Calculated properties

According to BEEF-vdW, ZrNiSi3 (Cmmm) has a volume of 15.1 Å³/atom.
At the HSE12 level, UWN4 (P4/mmm) (+0.5% equibiaxial strain in (001)) shows a volume of 10.7 Å³/atom.
According to vdW-DF-cx, CdZnS2 (P-4m2) (-1.6% equibiaxial strain in (110)) has a volume of 21.8 Å³/atom.
Experiment gives LiGaS2 (Pna21) a volume of 20.01 Å³/atom (diffraction). According to PET-OMat-S (machine-learned potential), LiGaS2 (P-4m2) has a volume of 20.2 Å³/atom.
According to HISS, Cu6InSn (P-6m2) has a volume of 14.2 Å³/atom.
According to MACE-MPA-0 (machine-learned potential), RhPdNi2Ge2 (P4mm) (uniaxially strained by +0.75% along [100]) has a volume of 13.6 Å³/atom.
At the DFT-PBEsol level, Hf2SnGeO8 (Pmmn) shows a volume of 11.6 Å³/atom.
According to DFT-r2SCAN, Ba2SrZn3In9 (Fmm2) has a volume of 26.9 Å³/atom.
According to DFT-PBEsol, Ni6CuGe (P-6m2) (+3% uniaxial strain along [1-100]) has a volume of 10.9 Å³/atom.
At the DFT-HSE06 level, Ag2AlGaTe4 (Pc) shows a volume of 30.8 Å³/atom.
At the HSEsol level, Hf3Ti3Ru4Ir2 (P4/mmm) shows a volume of 15.4 Å³/atom.
According to OFR2, AuAgPd2In (R3m) has a volume of 16.9 Å³/atom.
In the lab, AgCd2GaS4 (Pmn21) shows a volume of 23.30 Å³/atom (293 K, diffraction). According to DFT-PBEsol, wurtz-stannite AgCd2GaS4 has a volume of 22.8 Å³/atom.
In the lab, unstrained TiPd (Pm-3m) shows a volume of 16.08 Å³/atom (diffraction). At the DFT-HSE06 level, B19 TiPd (uniaxially strained by -2.4% along [100]) shows a volume of 15.3 Å³/atom.
According to DFT-PBEsol, CoPt2Ni5 (Cmmm) has a volume of 11.7 Å³/atom.
According to DFT-r2SCAN, In3Al3As4Bi2 (Cm) has a volume of 28.5 Å³/atom.
According to MACE-MPA-0 (machine-learned potential), K2HgSnS4 (C2) has a volume of 29.2 Å³/atom.
At the vdW-DF3-opt2 level, CdSn2O2Cl2 (C2/m) shows a volume of 21.1 Å³/atom.
According to DFT-PBEsol, SiSn (I-4) (-1.6% equibiaxial strain in (001)) has a volume of 26.1 Å³/atom.
At the DFT-PBEsol level, In3Al3P2As4 (P3m1) (-1.5% biaxial strain in the (0001) plane) shows a volume of 24.0 Å³/atom.
At the DFT-PBEsol level, PtIn7 (Fm-3m) shows a volume of 22.8 Å³/atom.
At the DFT-r2SCAN level, Tl2PbBr4 (C2/m) shows a volume of 36.4 Å³/atom.
According to DFT-r2SCAN, V6RuCo (Pm-3) (uniaxially strained by +1% along [001]) has a volume of 13.0 Å³/atom.
At the MS0 level, BaAgCuSb2 (P4/nmm) shows a volume of 24.5 Å³/atom.